DFT results

In experiments on MgHN (P6/m), the volume is 11.87 Å³/atom (300 K, diffraction). MgHN (space group Ama2) was studied in vdW-DF3-opt1, where its volume equals 9.5 Å³/atom.
Cd3MgS2Se2 (space group R3m) (ε_biax = +1% in the (0001) plane) was studied in GGA-PBEsol, where its volume equals 20.7 Å³/atom.
Measurements on AgAlO2 (P63/mmc) find a volume of 11.09 Å³/atom (diffraction). Within r²SCAN, 2H delafossite silver aluminum oxide is found to have a volume of 11.0 Å³/atom.
When unstrained Bi (A7, R-3m) is measured, the highest zone-centre phonon is 2.9 THz (A1g mode, pump-probe coherent phonon). Within HSE12s, α-elemental bismuth (uniaxial strain ε = -1.5% along [1-100]) (remark: without LO-TO splitting) is found to have a highest zone-center phonon frequency of 119 cm-1.
Within GGA-PBEsol, Rb2KTlBr4 (space group P2/m) is found to have a volume of 37.6 Å³/atom.
Within MS-PBEl, the lanthanum iridium aluminum boride LaIr2Al2B (space group P4/mmm) is found to have a density of states within about 0.2 eV of the Fermi level of 0.690 states/eV per atom.
Within GGA-PBEsol, AsCu4Mg4P3 (space group I4mm) is found to have a volume of 15.2 Å³/atom.
B3GaSb4 (space group P3m1) was studied in HSE06, where its density of states within about 0.2 eV of the Fermi level equals 0.076 states/eV per atom.
Measurements on AuF6O2 (P-1) at ambient pressure find a volume of 13.06 Å³/atom (diffraction). Within r2SCAN+D3(BJ)-ATM, α-AuF6O2 (at 3 GPa) is found to have a volume of 11.8 Å³/atom.
GeLi2Se2Te (space group Imm2) (under biaxial strain of +3% in the (001) plane, other dimensions fixed) was studied in HISS+SOC, where its calculated smallest direct gap equals 1.990 eV.
Lu3As2S (space group P-3m1) was studied in MACE-MPA-0 (machine-learned potential), where its elastic constant C44 equals 69.12 GPa, its Poisson's ratio (Hill average) equals 0.231, its longitudinal speed of sound in a polycrystal equals 4.241 km/s, its transverse speed of sound in a polycrystal equals 2.507 km/s and its elastic Debye temperature equals 295.3 K.
Hf2VC (space group P63/mmc) was studied in HSE06, where its calculated band gap equals 0.00 eV.
ordered Ba2Zn0.5Cd0.5 (space group Cmmm) (ε_biax = -1.5% in the (001) plane) was studied in PET-OMat-S (machine-learned potential), where its lowest optical phonon at the zone centre (negative if imaginary) equals 41.14 cm⁻¹.
Within r²SCAN, ordered BaSe0.25Te0.75 (space group Pmmm) (ε_biax = -2.4% in the (001) plane) is found to have a calculated smallest direct gap of 1.881 eV.
YZrNi4Ga2 intermetallic (space group P-6m2) was studied in HSE06, where its density of states within about 0.2 eV of the Fermi level equals 0.570 states/eV per atom.
Experiment gives AgAlS2 (I-42d) at ambient pressure a volume of 20.80 Å³/atom (diffraction). chalcopyrite silver aluminum disulfide (at 1.5 GPa) was studied in AM05, where its volume equals 20.4 Å³/atom.